{"formula": "Cd2HgTe3", "case": "slab model of the (010) surface, ~14 Å slab cut parallel to the {110} planes of the cubic parent structure", "xc": "HSE06", "computed min. direct gap [eV]": 1.599}
{"formula": "cadmium telluride(100) surface", "sg": "Pmmn", "case": "slab thickness = 11.5 Å", "xc": "HSE06", "computed min. direct gap [eV]": 2.123, "experiment": "bulk CdTe (F-43m): band gap = 1.44 eV"}
{"formula": "USbAsO6", "sg": "Cm", "case": "nanosheet, 2-layer", "xc": "r2SCAN+D3(BJ)", "computed min. direct gap [eV]": 1.410}
{"formula": "zirconium oxide(110) surface", "sg": "C2/m", "case": "slab thickness = 9.0 Å", "xc": "LDA", "computed min. direct gap [eV]": 4.322, "experiment": "bulk ZrO2 (monoclinic, P21/c): smallest direct gap = 5.3 eV (electron energy loss spectroscopy)"}
{"formula": "CaYAgS3", "sg": "P21/m", "xc": "HSE06", "computed min. direct gap [eV]": 2.031}
{"formula": "Al5P4Sb(100) surface", "sg": "I-4", "case": "slab thickness = 13.3 Å", "xc": "rev-vdW-DF2", "computed min. direct gap [eV]": 1.081}
{"formula": "chalcopyrite AGS(110) surface", "case": "slab thickness = 16.0 Å", "xc": "r²SCAN", "computed min. direct gap [eV]": 1.909, "experiment": "bulk AgGaS2 (chalcopyrite, I-42d): band gap = 2.55 eV"}
{"formula": "matlockite-type BaFCl(100) surface", "case": "slab thickness = 10.9 Å", "xc": "GGA-PBEsol", "computed min. direct gap [eV]": 4.992}
{"formula": "Mg2Al2Se3Te2", "sg": "P-3m1", "case": "nanosheet, 2-layer", "xc": "HSE06+D3", "computed min. direct gap [eV]": 3.045, "directionally averaged hole effective mass (harmonic mean) [m₀]": 0.539}
{"formula": "NaGeBiTe3(11-20) surface", "sg": "P3m1", "case": "slab thickness = 8.6 Å", "xc": "HISS", "computed min. direct gap [eV]": 1.756}
{"formula": "InAl2As3", "sg": "Cmc21", "case": "(100) surface, 12.3 Å film", "xc": "HSE12s", "computed min. direct gap [eV]": 2.424}
{"formula": "Nb3TeCl7", "sg": "P-3m1", "xc": "rVV10", "computed min. direct gap [eV]": 0.664}